{"compound": "In₂SeS", "space_group": "P6̄m2, no. 187", "method": "LDA", "calculated direct gap E_g,dir [eV]": 0.456}
{"compound": "ZnS", "space_group": "P6₃mc, no. 186", "method": "HSE06@PBE", "calculated direct gap E_g,dir [eV]": 3.321, "measured": "ZnS (sphalerite, F-43m): band gap = 3.6 eV (at Γ)"}
{"compound": "CsNa2SbSe4", "space_group": "I-42m", "system": "+0.8% uniaxial strain along [100]", "method": "HSE06", "calculated direct gap E_g,dir [eV]": 2.730, "hole effective mass (harmonic mean over directions) [mₑ]": 1.621, "E(ε) − E(0) [meV per atom]": 0.174, "stress along the uniaxial loading direction (positive for tension) [GPa]": 0.211}
{"compound": "Pt₂SnS₃Se₃", "space_group": "Cm, no. 8", "method": "r²SCAN-L", "calculated direct gap E_g,dir [eV]": 0.866}
{"compound": "SnBaO₃", "space_group": "R3̄m, no. 166", "method": "DSH", "calculated direct gap E_g,dir [eV]": 5.539, "measured": "SnBaO3 (cubic perovskite, Pm-3m): smallest direct gap = 3.1 eV (single crystal, optical transmission)"}
{"compound": "zinc blende PbTe", "method": "r²SCAN+D3(BJ)", "calculated direct gap E_g,dir [eV]": 1.334, "measured": "PbTe (rocksalt, Fm-3m): smallest direct gap = 0.32 eV (300 K)"}
{"compound": "C₂H₁₂Ga₂N₂", "space_group": "P2₁/c, no. 14", "system": "at 2 GPa", "method": "rVV10", "calculated direct gap E_g,dir [eV]": 4.506}
{"compound": "Zr₃GeO₈", "space_group": "I4̄2m, no. 121", "system": "+1.6% uniaxial deformation along [001], cell otherwise fixed", "method": "LDA", "calculated direct gap E_g,dir [eV]": 4.127}